Formula  Space group  Case  Method  Remark  Result  measured
MoNbF$_{6}$  P4/mmm  -  r2SCAN  -  maximum spin magnetic moment on a single atom 2.452 μ_B  -
ZrTi2VN4  R-3m  (11-20) surface, 6.0 Å film  PBEsol  -  average DOS within approximately ±0.2 eV of the Fermi level 0.563 states/eV per atom  -
CuAuPd$_{4}$(101) slab  P4/mmm  10.7 Å thick film  PET-OMat-S (machine-learned potential)  -  surface formation energy 1.4 J m⁻²  -
Pt2CuIn  I4/mmm  (100) surface, 8.1 Å film  PET-OMat-S (machine-learned potential)  -  surface formation energy 1.4 J m⁻²  -
RuTlCs$_{2}$F$_{6}$(110) slab  Fm$\bar{3}$m  9.8 Å thick film  r2SCAN  -  ionisation energy 4.0 eV  -
BiPdS  P2$_{1}$3  neutral missing Pd atom, 24-atom simulation cell  r2SCAN  -  average DOS within approximately ±0.4 eV of the Fermi level 0.332 states/eV per atom  -
Sc3AlN4  Pmmm  Ti substituting for Sc (site 2 of 2), 1 in 12  r2SCAN  -  calculated widest band gap in the vicinity of the Fermi level 0.570 eV; calculated ε(lowest unoccupied) − ε(highest occupied) 0.000 eV  -
antifluorite Mg2Ge  Fm-3m  Nb substituting for Mg, 1 in 32  r²SCAN+rVV10  doubtful: the moment doesn't fit the electron count, so bands are partly filled on this k-mesh  net magnetic moment of the simulation cell (spin only) 2.77 μ_B; maximum spin magnetic moment on a single atom 1.391 μ_B  -
LaK$_{2}$O$_{6}$At  Fm$\bar{3}$m  -  r2SCAN  -  unit-cell parameter a 8.669 Å  -
CaFAt  P4/nmm  freestanding sheet, layer count 1  r²SCAN+D4  -  calculated bandgap energy 4.0 eV  -
Ga$_{6}$PAs$_{5}$  C2  -  PBEsol  -  cell volume per atom 22 Å^3/atom  -
Ga$_{3}$Pt$_{2}$Sc$_{3}$  -  (10$\bar{1}$0)-oriented film, slab thickness of about 12 Å, indexed in the ordered cell, Pt atoms nearest the surface replaced with Pd  r2SCAN  -  calculated bandgap energy 0.0 eV  -
TiHf$_{2}$Se$_{6}$  -  freestanding sheet  r2SCAN  -  electron affinity (EA) 5.2 eV  -
Bi$_{2}$PtNiO$_{8}$  P2/m  Bi-site Zr, 1/4 substitution  TM  -  average DOS within approximately ±0.4 eV of the Fermi level 0.289 states/eV per atom; spin polarization near the Fermi level 15.17 %; net magnetic moment of the simulation cell (spin only) 3.002 μ_B; maximum spin magnetic moment on a single atom 1.174 μ_B  -
Ba2CdTe3  Pnma  neutral Te vacancy (site 3 of 3), 48-atom cell, from the pure elements  HSE06  doubtful: it includes the strain energy of another functional's geometry  formation energy 2.5 eV  -
CsCl-type RuSi  -  Ru-site Cu, 1/16 substitution  r2SCAN  -  substitutional energy 2.7 eV  -
BiScO$_{3}$(100) slab  Pnma  5.8 Å thick film  HSE06  -  ionisation energy 5.9 eV  -
W$_{2}$Ta$_{3}$Hf$_{3}$C$_{8}$  P2/m  -  r2SCAN  -  ΔH$_{f}$ -0.7 eV/atom  -
LaBaTe$_{2}$  P4/mmm  Te-site Se (next to 4 Ba and 2 La), 1/16 substitution  HSE12  -  average DOS within approximately ±0.4 eV of the Fermi level 0.347 states/eV per atom  -
chalcopyrite AgGaSe2  I-42d  Cd substituting for Ag, 1 in 8  r2SCAN  -  unit-cell parameter a 6.022 Å; cell length c 11.18 Å; mean dopant-site bond length (CN = 4) 2.690 Å; volume change per atom 1.842 %  -
Pt$_{4}$Co$_{3}$Mo$_{2}$  C2/m  -  PET-OMat-S (machine-learned potential)  -  Debye temperature from elastic constants 363.9 K  -
AlNiPdTi(110) slab  F$\bar{4}$3m  10.6 Å thick film  HSE06  -  work function φ 4.3 eV  -
Ti$_{2}$PBi  P6$_{3}$/mmc  P-site S, 1/8 substitution  HSE06  doubtful: it includes the strain energy of another functional's geometry  substitutional energy -0.3 eV  -
proustite Ag$_{3}$AsS$_{3}$  -  -  r2SCAN  -  cell volume per atom 22 Å^3/atom  volume 20.98 Å³/atom (diffraction)